Calculated properties

r²SCAN gives ZnI2O6 (space group P2_1) an a-axis lattice constant of 5.496 Å, a lattice parameter b of 5.119 Å, a c-axis length of 9.423 Å, a mass per unit volume of 5.200 g/cm³, an average nearest-neighbor distance ⟨d_NN⟩ of 1.847 Å and a conventional-cell β of 90.54 deg. In experiments on it, a = 10.946, b = 5.131, c = 10.883 Å (powder X-ray diffraction, on the paper's own axes). In experiments on ZnI2O6 (phase not stated), the density is 5.063 g/cm³ (278 K). r²SCAN predicts that HgZnS2 (space group Cm) (ε_biax = -0.8% in the (001) plane) has an a-axis lattice constant of 13.16 Å, a lattice parameter b of 3.933 Å, a c-axis length of 11.51 Å, a mass per unit volume of 6.112 g/cm³, an average nearest-neighbor distance ⟨d_NN⟩ of 2.382 Å and a minimum first-shell coordination distance d_min of Hg of 2.533 Å. PBE predicts that Sn2Si3Ge5 (space group Imm2) (ε_biax = +2% in the (001) plane) has an a-axis lattice constant of 4.207 Å, a lattice parameter b of 21.10 Å, a c-axis length of 5.731 Å, a mass per unit volume of 4.471 g/cm³, an average nearest-neighbor distance ⟨d_NN⟩ of 2.484 Å and a minimum first-shell coordination distance d_min of Ge of 2.436 Å. r²SCAN gives Pb2SSe (space group P4/mmm) (at a pressure of 2 GPa) an a-axis lattice constant of 4.252 Å, a c-axis length of 6.010 Å, a mass per unit volume of 8.029 g/cm³, an average nearest-neighbor distance ⟨d_NN⟩ of 3.005 Å, a minimum first-shell coordination distance d_min of Se of 3.005 Å and a longest center-to-vertex distance in the Se coordination polyhedron of 3.007 Å.